Computed values

r2SCAN+rVV10 run on full-Heusler Pd2LiGe finished: P-wave velocity = 4.58 km s⁻¹, transverse sound velocity = 1.97 km s⁻¹, Debye temperature (Θ_D) = 262 K [measured: Debye temperature 244 K (from the heat capacity's T³ term, on a polycrystal)]
RPBE run on 3C-silicon carbide (space group F-43m, No. 216) finished: P-wave velocity = 12.0 km s⁻¹, transverse sound velocity = 7.65 km s⁻¹, Debye temperature (Θ_D) = 1128 K [measured: longitudinal speed of sound 11.2 km/s (cubic), Debye temperature 1200 K (3C, 300 K); SiC (phase not stated): transverse speed of sound 7.27 km/s (approximate)]
DFT (LDA) run on Gd3Ga5O12 (space group Ia-3d) finished: P-wave velocity = 6.34 km s⁻¹, transverse sound velocity = 3.41 km s⁻¹, Debye temperature (Θ_D) = 503 K [measured: longitudinal speed of sound 6.4 km/s (garnet, single crystal, 293 K, Hill average of single-crystal constants, adiabatic, ultrasonic pulse), transverse speed of sound 3.529 km/s (garnet, single crystal, 298 K, Hill average of single-crystal constants, adiabatic, ultrasonic pulse), Debye temperature 512 K (garnet, single crystal, from elastic constants, from measured elastic constants, Brillouin scattering)]
vdW-DF3-opt2 run on chalcopyrite cadmium germanium arsenide finished: P-wave velocity = 4.12 km s⁻¹, transverse sound velocity = 2.24 km s⁻¹, Debye temperature (Θ_D) = 250 K [measured: longitudinal speed of sound 3.78 km/s, Debye temperature 241 K (chalcopyrite, calorimetric, 0 K value, low-temperature specific heat)]
DFT (LDA) run on pyrite-type platinum diantimonide finished: P-wave velocity = 4.44 km s⁻¹, transverse sound velocity = 2.46 km s⁻¹, Debye temperature (Θ_D) = 289 K [measured: Debye temperature 330 K (pyrite, single crystal, 0 K, calorimetric, approximate)]
AM05 run on rutile MnF2 (space group P42/mnm) finished: P-wave velocity = 5.64 km s⁻¹, transverse sound velocity = 2.67 km s⁻¹, Debye temperature (Θ_D) = 370 K [measured: longitudinal speed of sound 5.738 km/s (rutile, 298 K, isotropic Hill average from single-crystal elastic constants, resonance), transverse speed of sound 2.841 km/s (rutile, 300 K, Hill average of single-crystal constants, pulse ultrasonic), Debye temperature 397.5 K (rutile, 298 K, from elastic constants, from Hill average sound velocities at room temperature, ultrasonic pulse)]
DFT-PBEsol run on monoclinic GaTe (space group C2/m) finished: P-wave velocity = 2.64 km s⁻¹, transverse sound velocity = 1.57 km s⁻¹, Debye temperature (Θ_D) = 156 K [measured: Debye temperature 158 K (monoclinic)]
LAK run on rhombohedral bismuth triselenide (space group R-3m, No. 166) finished: P-wave velocity = 2.66 km s⁻¹, transverse sound velocity = 1.53 km s⁻¹, Debye temperature (Θ_D) = 151 K [measured: Debye temperature 182 K]